Simulation summary

| Crystal | Space group | System | Functional | Result | measured |
|---|---|---|---|---|---|
| L10 CoPt | P4/mmm | +3% biaxial strain parallel to (001) | OFR2 | density of states within about 0.2 eV of the Fermi level 1.045 states/eV per atom; mean Fermi velocity 3.681 10⁵ m/s; spin polarisation near the Fermi level -64.37 %; largest spin moment on one atom 1.978 μB; energy relative to the unstrained cell 24.84 meV/atom; mean in-plane stress, positive in tension 9.458 GPa | CoPt (P4/mmm): ordered moment = 1.7 μB (for Co, on a powder) |
| Ni3Sn | Pmmn | - | rSCAN | density of states within about 0.2 eV of the Fermi level 0.608 states/eV per atom | - |